crystal, space group, case, method, remark, result, expt.
Ga6Al2P5Sb3, R3m, -, r²SCAN, -, a-axis lattice constant 4.043 Å; unit cell dimension c 79.60 Å; density ρ 4.387 g/cm^3; ⟨dNN⟩ 2.414 Å, -
InAl3Sb3As, P3m1, (11-20) plane strained biaxially by -1%, r²SCAN, -, a-axis lattice constant 4.309 Å; unit cell dimension c 14.18 Å; density ρ 4.592 g/cm^3; ⟨dNN⟩ 2.605 Å; d_min(Sb–first shell) 2.645 Å; longest center-to-vertex distance in the Sb coordination polyhedron 2.799 Å, -
Ti2TaAl3, Cmmm, -1.2% uniaxial deformation along [100], r²SCAN, -, a-axis lattice constant 3.939 Å; unit-cell parameter b 12.00 Å; unit cell dimension c 4.089 Å; density ρ 6.147 g/cm^3; ⟨dNN⟩ 2.800 Å; d_min(Ta–first shell) 2.801 Å, -
Y2ScIrGa3Sn2, Amm2, -, r²SCAN, -, a-axis lattice constant 4.251 Å; unit-cell parameter b 12.19 Å; unit cell dimension c 7.303 Å; density ρ 7.559 g/cm^3; ⟨dNN⟩ 2.747 Å, -
Mn6Ge2P, P-62m, no spin, GGA-PBEsol, -, a-axis lattice constant 6.640 Å; unit cell dimension c 2.624 Å; density ρ 8.385 g/cm^3; ⟨dNN⟩ 2.337 Å, -
ordered AlAs0.8Sb0.2, I-4, -, HSE, -, a-axis lattice constant 9.125 Å; unit cell dimension c 5.771 Å; density ρ 3.846 g/cm^3; ⟨dNN⟩ 2.479 Å, -
NiPtAg4Cu10, Pm, +1.5% uniaxial strain along [001], r²SCAN, -, a-axis lattice constant 4.585 Å; unit-cell parameter b 2.677 Å; unit cell dimension c 17.41 Å; density ρ 10.30 g/cm^3; ⟨dNN⟩ 2.570 Å; d_min(Ag–first shell) 2.647 Å, -
CaCrF6, R-3, -, r²SCAN, doubtful: two programs disagree under PBEsol, a-axis lattice constant 5.279 Å; unit cell dimension c 14.23 Å, "a = 5.336, c = 14.153 Å (diffraction)"
GaAl5N5Sb, P3m1, (0001) plane strained biaxially by +0.75%, r2SCAN+rVV10, -, a-axis lattice constant 3.123 Å; unit cell dimension c 18.78 Å; density ρ 4.148 g/cm^3; ⟨dNN⟩ 1.975 Å; d_min(Sb–first shell) 2.764 Å; longest center-to-vertex distance in the Sb coordination polyhedron 3.123 Å, -
C10H8N2S2, P21/c, -, HSE06+D3, -, a-axis lattice constant 8.147 Å; unit-cell parameter b 6.516 Å; unit cell dimension c 9.797 Å; density ρ 1.518 g/cm^3; ⟨dNN⟩ 1.236 Å; angle between the a and c axes of the conventional cell 112.0 °, -
Ir2Cu3Al3, P3m1, (0001) plane strained biaxially by +0.5%, r²SCAN, -, a-axis lattice constant 4.184 Å; unit cell dimension c 7.606 Å; density ρ 9.446 g/cm^3; ⟨dNN⟩ 2.472 Å; d_min(Ir–first shell) 2.417 Å; longest center-to-vertex distance in the Ir coordination polyhedron 2.773 Å, -
FeCuGa2, P4/mmm, +1.2% uniaxial deformation along [001], GGA-PBEsol, -, a-axis lattice constant 3.918 Å; unit cell dimension c 3.249 Å; density ρ 8.617 g/cm^3; ⟨dNN⟩ 2.545 Å; d_min(Fe–first shell) 2.545 Å; longest center-to-vertex distance in the Fe coordination polyhedron 2.771 Å, -
C5H10CdN4O4S2, P212121, at p = 4 GPa, r2SCAN+D3(BJ), -, a-axis lattice constant 7.982 Å; unit-cell parameter b 8.960 Å; unit cell dimension c 13.79 Å; density ρ 2.469 g/cm^3; ⟨dNN⟩ 1.205 Å; d_min(C–first shell) 1.083 Å, -
Mo3Co3Cu, R3m, at p = 12 GPa, GGA-PBEsol, -, a-axis lattice constant 2.598 Å; unit cell dimension c 43.80 Å; density ρ 10.27 g/cm^3; ⟨dNN⟩ 2.504 Å; d_min(Mo–first shell) 2.507 Å; longest center-to-vertex distance in the Mo coordination polyhedron 2.891 Å, -
Cd2HgS2Te, I-4m2, -, GGA-PBEsol, -, a-axis lattice constant 4.314 Å; unit cell dimension c 18.04 Å; density ρ 6.104 g/cm^3; ⟨dNN⟩ 2.594 Å, -
Sc3CoAg2, P4/mmm, -, GGA-PBEsol, -, a-axis lattice constant 3.183 Å; unit cell dimension c 10.49 Å; density ρ 6.399 g/cm^3; ⟨dNN⟩ 2.812 Å; d_min(Co–first shell) 2.701 Å; longest center-to-vertex distance in the Co coordination polyhedron 2.701 Å, -
CuTi2Te4, C2/m, -, r²SCAN, -, a-axis lattice constant 14.64 Å; unit-cell parameter b 3.881 Å; unit cell dimension c 6.723 Å; density ρ 6.553 g/cm^3; ⟨dNN⟩ 2.755 Å; angle between the a and c axes of the conventional cell 117.3 °, -
Sc4Sn3Ge, Pmm2, -3% uniaxial strain along [001], r²SCAN, -, a-axis lattice constant 4.053 Å; unit-cell parameter b 4.236 Å; unit cell dimension c 10.35 Å; density ρ 5.688 g/cm^3; ⟨dNN⟩ 2.809 Å; d_min(Sn–first shell) 2.812 Å, -
Sr2TaNO3, Immm, (001) plane strained biaxially by -1.5%, HSE, -, a-axis lattice constant 3.943 Å; unit-cell parameter b 3.992 Å; unit cell dimension c 12.77 Å; density ρ 6.909 g/cm^3; ⟨dNN⟩ 2.139 Å; d_min(N–first shell) 1.996 Å, -
C16H16N2S4, P-1, at p = 4 GPa, HSE06+D3, -, a-axis lattice constant 5.825 Å; unit-cell parameter b 7.170 Å; unit cell dimension c 8.881 Å; density ρ 1.783 g/cm^3; ⟨dNN⟩ 1.195 Å; d_min(S–first shell) 1.631 Å, -
InGeP, P63mc, -, GGA-PBEsol, -, a-axis lattice constant 3.655 Å; density ρ 5.747 g/cm^3; ⟨dNN⟩ 2.597 Å; longest center-to-vertex distance in the In coordination polyhedron 3.076 Å, -
InSb, Cmcm, -, r²SCAN, -, a-axis lattice constant 6.079 Å; unit-cell parameter b 6.165 Å; unit cell dimension c 18.42 Å; density ρ 6.831 g/cm^3; ⟨dNN⟩ 2.968 Å; d_min(Sb–first shell) 2.855 Å, "InSb (zincblende, F-43m): density = 5774 kg/m³ (300 K)"
Co2Al2Ge, P-3m1, -, r²SCAN, -, a-axis lattice constant 3.942 Å; unit cell dimension c 4.903 Å; density ρ 6.152 g/cm^3; ⟨dNN⟩ 2.407 Å, -
Co9B2Ge4, I-42m, +3% uniaxial deformation along [001], r²SCAN, -, a-axis lattice constant 8.599 Å; unit cell dimension c 4.394 Å; density ρ 8.611 g/cm^3; ⟨dNN⟩ 2.171 Å; d_min(B–first shell) 2.114 Å; longest center-to-vertex distance in the B coordination polyhedron 2.197 Å, -
Ga2AlB3N6, P-62m, -, HSE06+D3, -, a-axis lattice constant 5.011 Å; unit cell dimension c 7.315 Å; density ρ 2.953 g/cm^3; ⟨dNN⟩ 1.662 Å, -
Y2Pt6Al, C2/m, (001) plane strained biaxially by +1.5%, r²SCAN, -, a-axis lattice constant 9.744 Å; unit-cell parameter b 5.663 Å; unit cell dimension c 6.152 Å; density ρ 13.89 g/cm^3; ⟨dNN⟩ 2.588 Å; d_min(Y–first shell) 2.977 Å, -
TaNbAu8Ag2, P4/mmm, -0.75% uniaxial strain along [001], r²SCAN, -, a-axis lattice constant 2.926 Å; unit cell dimension c 24.47 Å; density ρ 16.37 g/cm^3; ⟨dNN⟩ 2.880 Å; d_min(Ta–first shell) 2.861 Å; longest center-to-vertex distance in the Ta coordination polyhedron 2.926 Å, -
orthorhombic NiGe, -, -, r²SCAN, -, a-axis lattice constant 5.326 Å; unit-cell parameter b 3.434 Å; unit cell dimension c 5.807 Å; density ρ 8.213 g/cm^3; ⟨dNN⟩ 2.324 Å; d_min(Ni–first shell) 2.324 Å, "a = 5.381, b = 3.428, c = 5.811 Å (diffraction, on the paper's own axes)"
ordered InAs0.75Sb0.25, R3m, -, r²SCAN, -, a-axis lattice constant 4.400 Å; unit cell dimension c 43.16 Å; density ρ 5.547 g/cm^3; ⟨dNN⟩ 2.665 Å, -
TaMoCo3Ni3, Amm2, -, r²SCAN, -, a-axis lattice constant 4.121 Å; unit-cell parameter b 5.108 Å; unit cell dimension c 8.782 Å; density ρ 11.31 g/cm^3; ⟨dNN⟩ 2.472 Å, -
BaSrSnBiO6, F-43m, -, r²SCAN, -, a-axis lattice constant 8.467 Å; density ρ 7.098 g/cm^3; ⟨dNN⟩ 2.254 Å, -
Pb5S2SeTe2, I4mm, -, r²SCAN, -, a-axis lattice constant 4.420 Å; unit cell dimension c 31.97 Å; density ρ 7.626 g/cm^3; ⟨dNN⟩ 2.937 Å; d_min(Se–first shell) 2.867 Å; longest center-to-vertex distance in the Se coordination polyhedron 3.126 Å, -